DFT results

Crystal, Symmetry, Method, Result, experimental value
Cu₂GeSTe₃Zn, "Cm, #8", HSE06, calculated min. direct gap 0.66 eV, -
Al₂GaP₃, "Cc, #9", r2SCAN, calculated min. direct gap 2.25 eV, -
MgMo₂O₄, "F4̄3m, #216", HSE06, calculated min. direct gap 2.84 eV; calculated band gap including spin-orbit coupling 2.55 eV; mass density 6.05 g/cm^3; ΔE vs. competing phases 126 meV/atom, -
corundum-type Ga₂O₃, -, PBE0, calculated min. direct gap 5.61 eV; mass density 6.47 g/cm^3; ΔE vs. competing phases 29 meV/atom, "smallest direct gap = 5.3 eV (α (corundum)), density = 6.4666 g/cm³ (α, corundum)"
Cd₂GeS₄, "I4̄2m, #121", HSE06, calculated min. direct gap 3.12 eV; calculated band gap including spin-orbit coupling 3.00 eV; mass density 3.93 g/cm^3; ΔE vs. competing phases 1 meV/atom, -
Mg₅SSe₄, "Cmc2₁, #36", HSEsol, calculated min. direct gap 3.66 eV; mass density 3.11 g/cm^3; ΔE vs. competing phases 33 meV/atom, -
SiS, Cmc21, HSE06, calculated min. direct gap 0.97 eV, -
Ba3In2O5F2, I4/mmm, HSE06, calculated min. direct gap 4.30 eV; calculated band gap including spin-orbit coupling 3.22 eV, -
Cd2ZnSe2S, Imm2, HSE06, calculated min. direct gap 1.79 eV, -
MgO, -, HSE06, calculated min. direct gap 6.56 eV; mass density 3.61 g/cm^3; ΔE vs. competing phases -1504 meV/atom, "band gap = 7.8 eV (direct), density = 3.6 g/cm³ (periclase, cubic)"
CuPt₂S₄, "P2/m, #10", HSE06, calculated min. direct gap 1.35 eV, -
Na₅O₅Sb, "C2/m, #12", HSE06, calculated min. direct gap 3.63 eV, -
MgP₂Zn₂, "P3̄m1, #164", HSE06, calculated min. direct gap 2.20 eV, -
O₇P₄S, "P1̄, #2", HSE06, calculated min. direct gap 5.31 eV, -
AlGaNiO₄, "Imma, #74", r2SCAN, calculated min. direct gap 2.23 eV, -
kesterite Cu2ZnGeS4, I-4, HSE06, calculated min. direct gap 1.95 eV, "band gap = 2.11 eV (10 K, optical transmission)"